{"compound": "Sc3CuO", "space_group": "Cmcm", "method": "DFT-PBEsol", "atomic volume [Å3/atom]": 15.7}
{"compound": "Ta3W3Mo2", "space_group": "Cmm2", "method": "MACE-MPA-0 (machine-learned potential)", "atomic volume [Å3/atom]": 16.7}
{"compound": "SnNb2O6", "space_group": "C2/c", "expt.": "volume 12.87 Å³/atom (diffraction)", "method": "PET-OMat-S (machine-learned potential)", "atomic volume [Å3/atom]": 13.7}
{"compound": "Mg4TeSeS10", "space_group": "P-1", "system": "at 1 GPa", "method": "DFT (r2SCAN)", "atomic volume [Å3/atom]": 20.8}
{"compound": "In4AsSb3", "space_group": "Fmm2", "method": "DFT-PBEsol", "atomic volume [Å3/atom]": 33.0}
{"compound": "n = 2 Ruddlesden–Popper Sr3Ti2O7", "system": "-4.5% isotropic strain within the (110) plane", "expt.": "unstrained Sr3Ti2O7 (I4/mmm): volume 12.92 Å³/atom (diffraction)", "method": "rigid-ion Morse (force field)", "atomic volume [Å3/atom]": 12.3}
{"compound": "Hf2ScN", "space_group": "P6_3/mmc", "method": "DFT-PBEsol", "atomic volume [Å3/atom]": 17.2}
{"compound": "LiSrHfNbO6", "space_group": "F-43m", "method": "DFT (r2SCAN)", "atomic volume [Å3/atom]": 13.0}
{"compound": "rutile germanium dioxide", "expt.": "volume 9.26 Å³/atom (diffraction)", "method": "SevenNet-l3i5 (machine-learned potential)", "atomic volume [Å3/atom]": 9.7}
{"compound": "IrAuS4", "space_group": "P2/m", "system": "+2.25% isotropic strain within the (001) plane", "method": "DFT (r2SCAN)", "atomic volume [Å3/atom]": 19.6}
{"compound": "Mn2Al", "space_group": "I4/mmm", "method": "DFT-PBEsol", "atomic volume [Å3/atom]": 11.2}
{"compound": "Ge3Si2C", "space_group": "Cm", "method": "DFT (r2SCAN)", "atomic volume [Å3/atom]": 17.6}
{"compound": "Sc3Ga2Al2N7", "space_group": "R3m", "method": "DFT-PBEsol", "atomic volume [Å3/atom]": 9.8}
{"compound": "SrSnSe3", "space_group": "Pm-3m", "method": "DFT-PBEsol", "atomic volume [Å3/atom]": 28.8}
{"compound": "SnGe5", "space_group": "Cm", "system": "1.5 GPa", "method": "PET-MAD-S 1.6 (machine-learned potential)", "atomic volume [Å3/atom]": 24.4}
{"compound": "Ba2PVN4", "space_group": "P4mm", "method": "DFT-PBEsol", "atomic volume [Å3/atom]": 14.7}